cubic Cu3B7O13I boracite: theory against experiment

Volume: calculated: r²SCAN+U 9.03 Å³/atom; DFT (r2SCAN) 9.03 Å³/atom | measured: 9.05 Å³/atom (diffraction)
Density: calculated: DFT (r2SCAN) 4.61 g/cm³; r²SCAN+U 4.61 g/cm³ | measured: 4.608 g/cm³ (cubic boracite, X-ray density, X-ray diffraction)